DFT results

According to r2SCAN+SOC, Ge3As4 (space group I-43d) (on the lattice of Zr3As4) has a near-Fermi-level density of states (DOS, window half-width ≈ 0.4 eV) of 0.305 states/eV per atom.
At the LDA level, Ta2MoCN2 (space group No. 40) shows a near-Fermi-level density of states (DOS, window half-width ≈ 0.4 eV) of 0.220 states/eV per atom.
At the HSEsol level, Au2SbSe (space group No. 8) shows a near-Fermi-level density of states (DOS, window half-width ≈ 0.4 eV) of 0.310 states/eV per atom.
According to r²SCAN, PdCdAu2 (space group No. 22) has a near-Fermi-level density of states (DOS, window half-width ≈ 0.4 eV) of 0.257 states/eV per atom, a frequency of the highest optical mode at Γ in the computed cell of 164.5 cm^-1 and a ΔE_mix vs. I4/mmm PdAu3 and I4/mmm PdCd3 of -132.6 meV per atom.
At the HSE level, ThGeSe (space group No. 139) shows a near-Fermi-level density of states (DOS, window half-width ≈ 0.4 eV) of 0.149 states/eV per atom and a frequency of the highest optical mode at Γ in the computed cell of 197.1 cm^-1.
At the LDA level, Sr4Au4InAg3 (space group No. 1) shows a near-Fermi-level density of states (DOS, window half-width ≈ 0.4 eV) of 0.458 states/eV per atom.
According to r2SCAN+SOC, Mn3Sn (space group No. 99) has a near-Fermi-level density of states (DOS, window half-width ≈ 0.4 eV) of 0.641 states/eV per atom, a maximum atom-resolved spin moment of 3.365 μB and a largest single-atom μ_orb (magnitude) of 0.015 μB. When Mn3Sn (P63/mmc) is measured, the ordered moment is 2.54 μB (single crystal, for Mn, single-crystal neutron diffraction at 300 K).
At the GGA-PBEsol level, Nb4VW3Al4 (space group P2/m) shows a near-Fermi-level density of states (DOS, window half-width ≈ 0.4 eV) of 0.718 states/eV per atom, a Hill shear modulus of 88.25 GPa, an isotropic Young's modulus in the Voigt–Reuss–Hill (VRH) scheme of 230.1 GPa, a frequency of the highest optical mode at Γ in the computed cell of 521.2 cm^-1, a ΔE_mix vs. Imma NbVAl and Imma NbWAl of -6.877 meV per atom and a Poisson's ratio (Voigt–Reuss–Hill average) of 0.304.
At the HSE level, CdHgSb2As2 (space group No. 6) shows a near-Fermi-level density of states (DOS, window half-width ≈ 0.4 eV) of 0.331 states/eV per atom.
At the BEEF-vdW level, Sc2Au2CdCu (space group No. 139) shows a near-Fermi-level density of states (DOS, window half-width ≈ 0.4 eV) of 0.396 states/eV per atom.
At the HSE level, AgGeSb (space group No. 198) (remark: doubtful: this method may have relaxed the cell to another structure than the given one) shows a near-Fermi-level density of states (DOS, window half-width ≈ 0.4 eV) of 0.388 states/eV per atom.
At the HSE12+SOC level, SrAuZn3 (space group No. 42) shows a near-Fermi-level density of states (DOS, window half-width ≈ 0.4 eV) of 0.409 states/eV per atom.
At the BEEF-vdW level, Lu2ZnIn (space group I4/mmm) shows a near-Fermi-level density of states (DOS, window half-width ≈ 0.4 eV) of 0.652 states/eV per atom.
At the r2SCAN+rVV10 level, Mg8NiRh3 (space group C2/m) shows a near-Fermi-level density of states (DOS, window half-width ≈ 0.4 eV) of 0.318 states/eV per atom and a ΔE_mix vs. I4/mmm Mg2Rh and I4/mmm Mg2Ni of -4.401 meV per atom.
According to GGA-PBEsol, CrMo2Si (space group No. 40) has a near-Fermi-level density of states (DOS, window half-width ≈ 0.4 eV) of 0.580 states/eV per atom, a Hill shear modulus of 141.1 GPa, an isotropic Young's modulus in the Voigt–Reuss–Hill (VRH) scheme of 359.4 GPa, a frequency of the highest optical mode at Γ in the computed cell of 386.6 cm^-1, a ΔE_mix vs. Pm-3n Mo3Si and Pm-3n Cr3Si of 49.34 meV per atom and a Poisson's ratio (Voigt–Reuss–Hill average) of 0.274.
At the GGA-PBEsol level, lanthanum mononitride (space group No. 70) (fixed LaO cell) shows a near-Fermi-level density of states (DOS, window half-width ≈ 0.4 eV) of 0.371 states/eV per atom.
At the GGA-PBEsol level, TaTiW8 (space group No. 2) shows a near-Fermi-level density of states (DOS, window half-width ≈ 0.4 eV) of 0.496 states/eV per atom, a Hill shear modulus of 124.9 GPa, an isotropic Young's modulus in the Voigt–Reuss–Hill (VRH) scheme of 327.4 GPa, a frequency of the highest optical mode at Γ in the computed cell of 311.8 cm^-1, a ΔE_mix vs. C2/m TiW4 and C2/m TaW4 of -3.358 meV per atom and a Poisson's ratio (Voigt–Reuss–Hill average) of 0.310.
At the LDA (VWN) level, CuAu-I-type MnPd (ε_[110] = -2.25%, uniaxial) shows a near-Fermi-level density of states (DOS, window half-width ≈ 0.4 eV) of 0.629 states/eV per atom and a maximum atom-resolved spin moment of 3.789 μB. As measured, unstrained MnPd (CuAuI type, P4/mmm) has an ordered moment of 4.4 μB (for Mn, 298 K, neutron diffraction).
At the r²SCAN level, Ni4Se3O (space group No. 121) shows a near-Fermi-level density of states (DOS, window half-width ≈ 0.4 eV) of 0.807 states/eV per atom and a frequency of the highest optical mode at Γ in the computed cell of 418.7 cm^-1.
According to r2SCAN+rVV10, Ta2Nb2Mn (space group No. 69) has a near-Fermi-level density of states (DOS, window half-width ≈ 0.4 eV) of 0.824 states/eV per atom.
According to r²SCAN, Hf2Ti3ZrN6 (space group No. 164) has a near-Fermi-level density of states (DOS, window half-width ≈ 0.4 eV) of 0.384 states/eV per atom.
According to r2SCAN+D3(BJ), La4AsPBr4 (space group No. 12) has a near-Fermi-level density of states (DOS, window half-width ≈ 0.4 eV) of 0.328 states/eV per atom, a frequency of the highest optical mode at Γ in the computed cell of 270.4 cm^-1 and a ΔE_mix vs. P-3m1 La2PBr2 and P-3m1 La2AsBr2 of 0.816 meV per atom.
According to r²SCAN, Ba10CaLa (space group I4/mmm) (+2% biaxial strain in the (100) plane, other dimensions held) has a near-Fermi-level density of states (DOS, window half-width ≈ 0.4 eV) of 1.508 states/eV per atom, a strain energy Es of 3.573 meV per atom and an average in-plane normal stress (+ tensile, − compressive) of 0.440 GPa.
According to HISS, Zr4PtCu (space group No. 123) has a near-Fermi-level density of states (DOS, window half-width ≈ 0.4 eV) of 0.484 states/eV per atom.